First-principles data

## Ir2ZnGe in Fm-3m
DFT (r2SCAN) results
volume per atom: 13.8 A^3/atom

## tetragonal WHfGe₂Si₂ in P4mm
DFT (r2SCAN) results
volume per atom: 15.4 A^3/atom

## tetragonal Ga₂Fe₂La in I4/mmm
DFT (r2SCAN) results
volume per atom: 18.7 A^3/atom

## orthorhombic Pt₂Ta in Cmcm, [100] axis strained uniaxially by +1.5%
DFT (r2SCAN) results
volume per atom: 16.2 A^3/atom
experimental value: unstrained Pt2Ta (Cmcm): volume = 15.90 Å³/atom (diffraction)

## Ba2OTe in P4/nmm
DFT (r2SCAN) results
volume per atom: 32.3 A^3/atom
experimental value: volume = 31.49 Å³/atom (200 K, diffraction)

## orthorhombic CdPb₃Te₄ in Pmmm, (001) biaxial strain, ε = -2%
hybrid DFT (HSE06) results
volume per atom: 32.1 A^3/atom

## Fe in Fm-3m, at 5 GPa
MEAM (force field) results
volume per atom: 11.5 A^3/atom
experimental value: Fe (Fm-3m) at ambient pressure: volume = 11.58 Å³/atom (diffraction)

## hexagonal ZnZr₅ in P6̄2m
r²SCAN+SOC results
volume per atom: 21.8 A^3/atom

## chalcopyrite InAgS₂ in I4̄2d
r²SCAN+rVV10 results
volume per atom: 24.2 A^3/atom
experimental value: volume = 24.16 Å³/atom (diffraction)

## monoclinic PoSe₂ in C2/m
PET-MAD-S 1.6+D3(BJ) (machine-learned potential) results
volume per atom: 29.5 A^3/atom

## tetragonal Lu₂MgSiO₆ in I4/m
MACE-MPA-0 (machine-learned potential) results
volume per atom: 10.1 A^3/atom

## HfPdNiAl in P63mc
HSE12s results
volume per atom: 15.5 A^3/atom

## monoclinic AgCuB₂O₄ in C2
r²SCAN+D3(BJ) results
volume per atom: 11.2 A^3/atom

## Si4C3Ge in I-42m, at 7.5 GPa
PET-OMAD-S (machine-learned potential) results
volume per atom: 12.0 A^3/atom

## tetragonal AlRhRuTi in P4mm
DFT (LDA) results
volume per atom: 13.4 A^3/atom

## trigonal CuO in P3₂21
PBEsol+D3(BJ) results
volume per atom: 9.0 A^3/atom
experimental value: CuO (C2/c): volume = 10.11 Å³/atom (diffraction)

## orthorhombic Ga₃Ta in Fmmm
MACE-MPA-0 (machine-learned potential) results
volume per atom: 15.7 A^3/atom
experimental value: Ga3Ta (I4/mmm): volume = 16.05 Å³/atom (diffraction)

## tetragonal Ni₆SiAs in P4/mmm
hybrid DFT (HSE06) results
volume per atom: 10.7 A^3/atom

## orthorhombic GaY₃O₆ in Cmc2₁, at 4 GPa
r²SCAN+D3(BJ)+SOC results
volume per atom: 12.8 A^3/atom

## Co2AlGe2 in P-3m1, -1% biaxial strain in the (0001) plane
HSEsol+SOC results
volume per atom: 12.5 A^3/atom

## cubic Cu₅Sr in F4̄3m
DFT (PBEsol) results
volume per atom: 14.9 A^3/atom
experimental value: Cu5Sr (P6/mmm): volume = 16.21 Å³/atom (diffraction)

## rock-salt InSe, (001) biaxial strain, ε = +0.75%
DFT (r2SCAN) results
remark: doubtful: the k-mesh, or the interpolation on it, may be too coarse
volume per atom: 25.4 A^3/atom

## rhombohedral Al₂ScCNO in R3̄m
DFT (PBEsol) results
volume per atom: 11.1 A^3/atom

## rhombohedral Lu₂C₃N₆ in R3̄c
SevenNet-l3i5 (machine-learned potential) results
volume per atom: 15.3 A^3/atom
experimental value: volume = 15.13 Å³/atom (293 K, diffraction)